Computed values

1. ordered GeS0.5Se0.25Te0.25 (Pm): DFT (LDA) wavenumber of the lowest-lying optical phonon at the Brillouin zone centre (negative if imaginary) 39.08 1/cm
2. HfNCl (R-3m), (0001) in-plane biaxial strain of +2.4%: rev-vdW-DF2 V/N 17.4 A^3/atom
3. PbTiO3, two-dimensional crystal: DFT-HSE06 computed band gap 4.11 eV
4. ordered Ge0.25Si0.75O2 (C2/m), fixed SnSi3O8 cell: DFT-r2SCAN computed E_g (direct) 3.177 eV
5. VRh2Sn (I4/mmm): DFT-PBEsol average DOS within approximately ±0.2 eV of the Fermi level 0.823 states/eV per atom, mean Fermi velocity ⟨v_F⟩ 2.236 10⁵ m/s, spin polarization near E_F 70.38 %, largest on-site spin moment 1.046 Bohr magnetons
6. CdCrO2 (Cmmm): DFT-PBE net magnetic moment μ 0.07 μB/atom
7. CdPb3SeTe3 (P4/mmm): DFT (LDA) computed band gap 0.00 eV
8. CsInCl4 (P42/nmc): DFT-PBEsol calculated density 2.894 g cm⁻³, ⟨d_NN⟩ 2.560 Å, unit-cell parameter a 7.159 Å, length of lattice vector c 8.722 Å, average distance from the In site to its 4 nearest neighbors 2.365 Å
9. hexagonal Ag2O (P-3m1), +4.5% biaxial strain in the (0001) plane, other dimensions held: DFT-PBEsol (remark: without LO-TO splitting) highest phonon wavenumber at q = 0 (without LO–TO splitting) 264 1/cm [lab value: unstrained Ag2O (Pn-3m): highest zone-centre phonon = 540 cm⁻¹ (powder, 300 K, far-infrared absorption)]
10. In3Al3NSb5 (Pm): PET-OMAD-S (machine-learned potential) wavenumber of the lowest-lying optical phonon at the Brillouin zone centre (negative if imaginary) -206.6 1/cm
11. Sn2Se3Te, sheet: DFT-PBEsol computed band gap 0.00 eV
12. Pb2ZrRuO6 (P4/mmm): DFT-PBEsol net magnetic moment μ 0.13 μB/atom
13. ordered Hf0.5Ti0.5B (P2_1/m), (001) in-plane biaxial strain of -0.5%: AM05 average DOS within approximately ±0.2 eV of the Fermi level 0.504 states/eV per atom
14. Ti3N2O3 (Cmc2_1): SCAN effective mass of electrons 1.47 mₑ
15. Ca3SnI8 (P3m1), -0.5% biaxial strain in the (0001) plane: rev-vdW-DF2 unit-cell parameter a 4.447 Å, length of lattice vector c 28.06 Å, calculated density 4.335 g cm⁻³, ⟨d_NN⟩ 3.144 Å, shortest I–neighbor distance in the first coordination shell 3.127 Å, maximum first-shell bond length around iodine 3.195 Å
16. In4Te5O (Cm): PBE+D3(BJ) (remark: doubtful: it includes the strain energy of another functional's geometry) heat of formation -0.35 eV/atom